According to PET-OMAD-S+D3(BJ) (machine-learned potential), ScInN2 in R-3m has a volume per atom of 11.6 Å^3/atom. Measurements on O5Ta2 (Pmmm) find a volume of 12.73 Å³/atom (diffraction). According to LDA, O5Ta2 in Pmmn has a volume per atom of 13.3 Å^3/atom. According to PET-MAD-S 1.6 (machine-learned potential), Al3AsPSb in P3m1 has a volume per atom of 24.2 Å^3/atom. According to MACE-MPA-0 (machine-learned potential), GeHf3O8 in Cmmm has a volume per atom of 10.5 Å^3/atom. At the PBE+D3(BJ) level, InB2As3 in P-6m2 shows a volume per atom of 18.3 Å^3/atom. At the PET-OMat-S (machine-learned potential) level, TiSiGe in C2/m (+2.4% biaxial strain in the (001) plane) shows a volume per atom of 15.8 Å^3/atom. According to r²SCAN, BeCd3SeTe4Zn in C222 has a volume per atom of 29.9 Å^3/atom. At the PBE level, LaLuO3 in P3m1 (-1.6% (0001) biaxial strain) shows a volume per atom of 14.5 Å^3/atom. When Sn (I41/amd) is measured, the volume is 27.05 Å³/atom (diffraction). At the SevenNet-l3i5 (machine-learned potential) level, bcc Sn in Im-3m shows a volume per atom of 27.9 Å^3/atom. According to PET-OMAD-S (machine-learned potential), ordered Ge0.75Si1.25C in Pm has a volume per atom of 13.4 Å^3/atom. At the PET-OMAD-S (machine-learned potential) level, O6Si2Zr in C2 (ε_[100] = -2%, uniaxial) shows a volume per atom of 15.5 Å^3/atom. At the PBE+U level, F6FeMgRb in Imma shows a volume per atom of 15.8 Å^3/atom. At the PET-OMAD-S (machine-learned potential) level, AlGaNP in Pmm2 (ε_[100] = -0.75%, uniaxial) shows a volume per atom of 15.0 Å^3/atom. According to SevenNet-l3i5+D3(BJ) (machine-learned potential), NbO6ScSr2 in I4/mmm has a volume per atom of 13.5 Å^3/atom. According to PET-OMat-S (machine-learned potential), ordered Ga0.75Al0.25As0.75Sb0.25 in Pm has a volume per atom of 25.3 Å^3/atom. At the PBEsol level, Ge3Ni3PtSi in Pm shows a volume per atom of 13.6 Å^3/atom. When S (Pnnm) is measured, the volume is 26.05 Å³/atom (diffraction). At the r²SCAN+D3(BJ) level, S in Pnnm shows a volume per atom of 25.6 Å^3/atom. According to r²SCAN+D4, rhombohedral AlBiO3 in R3c (-1.5% (0001) biaxial strain) has a volume per atom of 10.6 Å^3/atom. At the SevenNet-l3i5 (machine-learned potential) level, GaAlN2 in R3m (at 0.5 GPa) shows a volume per atom of 11.1 Å^3/atom. At the SevenNet-l3i5 (machine-learned potential) level, ordered Zr0.25Hf0.75N in R-3m shows a volume per atom of 11.8 Å^3/atom. According to MACE-MPA-0 (machine-learned potential), ordered SnS1.25Se0.75 in Cm has a volume per atom of 25.3 Å^3/atom. At the PBEsol level, RuSi2 in Fm-3m shows a volume per atom of 14.9 Å^3/atom. At the GFN1-xTB (tight binding) level, PtSe4Ti in P-3m1 (+2% (0001) biaxial strain) (remark: doubtful: it relaxed to a cell whose proportions differ from the given one's by over 8%) shows a volume per atom of 19.3 Å^3/atom. At the PBEsol level, N3TiZr2 in P2_1/m shows a volume per atom of 11.0 Å^3/atom.